| Formula | Space group | System | Theory | Remark | Result | experiment |
|---|---|---|---|---|---|---|
| wurtzite magnesium telluride | P6₃mc | Cl_Te defect, on 1 of 18 sublattice sites | DFT (r2SCAN) | - | lattice constant a 4.562 Å; lattice constant c 7.431 Å; mean distance from the doped site to its 4 nearest neighbours 2.697 Å; change in volume per atom -0.721 % | - |
| Ga₄Pt₁₃Y₆ | Im-3m | Zn_Pt defect (next to 6 Y), on 1 of 26 sublattice sites | DFT (r2SCAN) | - | lattice constant a 9.507 Å; mean distance from the doped site to its 6 nearest neighbours 2.914 Å; change in volume per atom 0.304 % | - |
| V₂Ta₃C₅ | C2/m | Ge_C defect (next to 3 Ta and 3 V), on 1 of 15 sublattice sites | DFT (r2SCAN) | - | lattice constant a 10.35 Å; lattice constant b 3.137 Å; lattice constant c 7.595 Å; mean distance from the doped site to its 6 nearest neighbours 2.436 Å; change in volume per atom 3.505 % | - |
| yttrium chromate(V) (YCrO₄) | I4₁/amd | - | DFT (r2SCAN) | - | lattice constant a 7.128 Å; lattice constant c 6.260 Å; density 4.279 g/cm³; mean distance to the nearest neighbour 1.805 Å; shortest distance between two atoms 1.706 Å | a = 7.112, c = 6.251 Å (diffraction) |
| ordered InSe₀.₇₅S₀.₂₅ | Imm2 | - | r2SCAN+D3(BJ) | - | lattice constant a 3.984 Å; lattice constant b 33.52 Å; lattice constant c 6.898 Å | - |
| GeSiC₃ | Imm2 | Ga_C defect (next to 3 C), on 1 of 30 sublattice sites | DFT (r2SCAN) | - | lattice constant a 2.868 Å; lattice constant b 16.10 Å; lattice constant c 4.432 Å; mean distance from the doped site to its 3 nearest neighbours 1.978 Å; change in volume per atom 2.848 % | - |
| TiAl3 | - | (111) film, about 11 Å thick | DFT (PBEsol) | - | lattice constant a 5.584 Å; mean distance to the nearest neighbour 2.721 Å; height between the outermost atoms 9.493 Å | - |
| ordered GaAs₀.₅Sb₀.₅ | P1 | - | DFT (r2SCAN) | - | lattice constant a 4.177 Å; lattice constant b 7.216 Å; lattice constant c 7.230 Å | - |
| SnSrK₂Br₆ | R3 | Ga_Sn defect, on 1 of 4 sublattice sites | DFT (r2SCAN) | - | lattice constant a 7.993 Å; lattice constant c 20.16 Å; mean distance from the doped site to its 6 nearest neighbours 2.800 Å; change in volume per atom -2.055 % | - |
| Ga₅InP₄As₂ | C222 | Zn_Ga defect (site 1 of 3), on 1 of 10 sublattice sites | DFT (r2SCAN) | - | lattice constant a 5.580 Å; lattice constant b 16.90 Å; lattice constant c 5.564 Å; mean distance from the doped site to its 4 nearest neighbours 2.411 Å; change in volume per atom -0.279 % | - |
| TaZr₃Ca₄N₈ | R-3m | W_Zr defect, on 1 of 6 sublattice sites | DFT (r2SCAN) | - | lattice constant a 6.492 Å; lattice constant c 16.67 Å; mean distance from the doped site to its 6 nearest neighbours 2.183 Å; change in volume per atom -1.796 % | - |
| Cu₂AgPd₃ | P-3m1 | - | DFT (r2SCAN) | - | lattice constant a 2.751 Å; lattice constant c 13.03 Å; density 10.77 g/cm³; mean distance to the nearest neighbour 2.633 Å; shortest distance between two atoms 2.608 Å | - |
| CdPb₅Se₃Te₃ | Pmm2 | Au_Pb defect (site 3 of 5), on 1 of 10 sublattice sites | DFT (r2SCAN) | - | lattice constant a 4.421 Å; lattice constant b 6.160 Å; lattice constant c 13.39 Å; mean distance from the doped site to its 6 nearest neighbours 3.010 Å; change in volume per atom -2.848 % | - |
| TiTa2W5 | I4/mmm | - | DFT (r2SCAN) | - | lattice constant a 6.387 Å; lattice constant c 6.398 Å | - |
| Pt₃TeSSe₄ | P3 | - | r2SCAN+rVV10 | - | lattice constant a 6.500 Å; lattice constant c 5.348 Å | - |
| Mo3N2 | R-3m | O substituting for N, 1 in 14 | DFT (r2SCAN) | - | lattice constant a 2.853 Å; lattice constant c 23.90 Å; mean distance from the doped site to its 6 nearest neighbours 2.241 Å; change in volume per atom 0.209 % | - |
| NiBaO₂ | - | (100)-oriented film, ≈14-Å-thick layer | DFT (PBEsol) | - | lattice constant a 4.729 Å; lattice constant b 9.176 Å; mean distance to the nearest neighbour 2.045 Å; height between the outermost atoms 13.30 Å | - |
| hexagonal tantalum diboride | - | Sb_Ta defect, with 4.17% antimony | DFT (r2SCAN) | - | lattice constant a 3.092 Å; lattice constant c 3.345 Å; mean distance from the doped site to its 12 nearest neighbours 2.492 Å; change in volume per atom 1.320 % | - |
| Al₅W | P6₃22 | - | DFT (r2SCAN) | - | lattice constant a 4.868 Å; lattice constant c 8.833 Å | - |
| Sc₅Y₃N₈ | Cm | - | DFT (r2SCAN) | - | lattice constant a 21.58 Å; lattice constant b 3.291 Å; lattice constant c 5.704 Å | - |
| V2WB6 | P6/mmm | - | DFT (r2SCAN) | - | lattice constant a 5.228 Å; lattice constant c 3.091 Å; density 7.955 g/cm³; mean distance to the nearest neighbour 1.913 Å; shortest distance between two atoms 1.705 Å | - |
| Zn₂AgSc₄Mg | R-3m | Hg_Ag defect, with 25% mercury | DFT (r2SCAN) | - | lattice constant a 4.831 Å; lattice constant c 23.72 Å; mean distance from the doped site to its 8 nearest neighbours 2.941 Å; change in volume per atom 0.526 % | - |
| AgLaS₂O₈ | P-3m1 | - | DFT (r2SCAN) | - | lattice constant a 5.191 Å; lattice constant c 7.671 Å; density 4.071 g/cm³; mean distance to the nearest neighbour 1.646 Å; mean distance from S to its 4 nearest neighbours 1.477 Å | - |
| TiVFeCo | F-43m | Nb substituting for Ti, 1 in 8 | DFT (r2SCAN) | doubtful | lattice constant a 5.879 Å; mean distance from the doped site to its 8 nearest neighbours 2.593 Å; change in volume per atom 0.610 % | - |
| W3MoSi8 | Cmmm | - | DFT (r2SCAN) | - | lattice constant a 6.427 Å; lattice constant b 15.61 Å; lattice constant c 3.210 Å | - |
| Nb₄TaGe₃ | C2/c | - | DFT (r2SCAN) | - | lattice constant a 11.40 Å; lattice constant b 10.16 Å; lattice constant c 5.159 Å | - |
| InIrO₄ | P2₁/c | - | DFT (r2SCAN) | - | lattice constant a 5.708 Å; lattice constant b 4.698 Å; lattice constant c 5.534 Å | - |
| Ti2Pd2Ni2InAl | P-4m2 | Ag substituting for Pd, 1 in 8 | DFT (r2SCAN) | - | lattice constant a 4.295 Å; lattice constant c 6.343 Å; mean distance from the doped site to its 13 nearest neighbours 2.828 Å; change in volume per atom 0.590 % | - |
| ordered Hg₀.₂₅Zn₀.₇₅Te | Pmn2₁ | Bi_Hg defect, on 1 of 4 sublattice sites | DFT (r2SCAN) | - | lattice constant a 8.841 Å; lattice constant b 7.689 Å; lattice constant c 7.244 Å; change in volume per atom 2.166 % | - |
| W2S3Se | P21/m | - | r2SCAN+D3(BJ) | - | lattice constant a 5.539 Å; lattice constant b 3.201 Å; lattice constant c 12.63 Å; β of the conventional cell 90.44 ° | - |
| beta-MgMoO4 | C2/m | - | hybrid DFT (HSE06) | - | lattice constant a 10.30 Å; lattice constant b 9.309 Å; lattice constant c 7.026 Å | - |
| InSc₂Y₃N₆ | P2/m | S_N defect (next to 2 Sc and 4 Y), on 1 of 12 sublattice sites | DFT (r2SCAN) | - | lattice constant a 4.842 Å; lattice constant b 4.735 Å; lattice constant c 7.728 Å; mean distance from the doped site to its 6 nearest neighbours 2.556 Å; change in volume per atom 5.116 % | - |